Calculated properties

compound & space group & system & theory & remark & bulk elastic modulus [GPa] & observed \\
\hline
tetragonal MgCr$_2$O$_4$ & I4$_1$/amd, tetragonal & - & PET-OMat-S+D3(BJ) (machine-learned potential) & doubtful & 172 & MgCr2O4 (normal spinel, Fd-3m): bulk modulus 182.5 GPa (literature compression study) \\
cubic CsSnI$_3$ & Pm$\bar{3}$m, cubic & cell parameters taken from CsSnBr$_3$ & r²SCAN & - & 40 & - \\
tetragonal MnFeCo$_6$ & P4/mmm, tetragonal & - & PET-OMat-S (machine-learned potential) & - & 93 & - \\
orthorhombic Nb$_2$RhGa & Pmmm, orthorhombic & - & PET-OMat-S (machine-learned potential) & - & 173 & - \\
rhombohedral Bi$_4$Se$_3$ & R$\bar{3}$m, rhombohedral & - & GGA-PBEsol & - & 43 & - \\
orthorhombic Fe$_2$PtPd & Pmmm, orthorhombic & - & MACE-MPA-0 (machine-learned potential) & - & 187 & - \\
tetragonal K$_2$PtF$_4$ & I4/mmm, tetragonal & - & MACE-MPA-0 (machine-learned potential) & - & 37 & - \\
tetragonal Mg$_2$ZrTiO$_6$ & P4/mmm, tetragonal & - & GGA-PBEsol & - & 179 & - \\